First-principles data

* cubic Pt2Ag (Fd-3m): DFT-PBE V/N 17 A^3/atom
* cubic Ir2ZnAl (Fm-3m): DFT (r2SCAN) V/N 13 A^3/atom
* cubic LiMgHfPd (F-43m): DFT (r2SCAN) V/N 17 A^3/atom
* calcite-type GaBO3 (R-3c): DFT (r2SCAN) V/N 9 A^3/atom [experimental value: volume 8.53 Å³/atom (100 K, diffraction)]
* orthorhombic MgH2F4 (Pnnm): r2SCAN+rVV10 V/N 10 A^3/atom
* YBiSnTe4 (P21/m): r2SCAN+rVV10 V/N 36 A^3/atom
* Li2HfO3 (C2/c): DFT (r2SCAN) V/N 10 A^3/atom
* orthorhombic BaInGaO4 (Pnma): r2SCAN+rVV10 V/N 13 A^3/atom
* trigonal Ac2SbI2 (P-3m1): rev-vdW-DF2 V/N 42 A^3/atom
* orthorhombic Th2Ru2Pb (Cmmm): DFT (r2SCAN) V/N 24 A^3/atom
* orthorhombic BaBiO2Cl (Cmcm): DFT (r2SCAN) V/N 22 A^3/atom
* monoclinic Pb5Cr2V2O16 (C2), non-spin-polarized: r2SCAN+rVV10 V/N 15 A^3/atom
* tetragonal Ca5Pt2As (I4/mcm): DFT (r2SCAN) V/N 26 A^3/atom
* monoclinic Sr7Ni5Ga2O20 (C2): DFT (r2SCAN) V/N 12 A^3/atom
* tetragonal Ba2Pd2BBr2 (I4/mmm): r2SCAN+rVV10 V/N 25 A^3/atom
* BiTe3 (C2): r2SCAN+rVV10 V/N 34 A^3/atom
* Cs3BeF5 (I4/mcm): DFT (r2SCAN) V/N 20 A^3/atom
* rhombohedral Li2Ca2O3 (R-3m): DFT (r2SCAN) V/N 11 A^3/atom
* tetragonal K2Ca(CN2)2 (P-4): hybrid DFT (HSE06) V/N 22 A^3/atom
* Zr2TlN MAX phase: DFT (r2SCAN) V/N 18 A^3/atom
* orthorhombic KPdPb (Pnma): DFT (r2SCAN) V/N 27 A^3/atom
* Sc3RuPt2Sn3 (P-62m): DFT (r2SCAN) V/N 19 A^3/atom
* trigonal Zr2Sn2C (P-3m1): DFT (r2SCAN) V/N 20 A^3/atom
* rhombohedral ScGaN2 (R3m): HSE06+D3 V/N 13 A^3/atom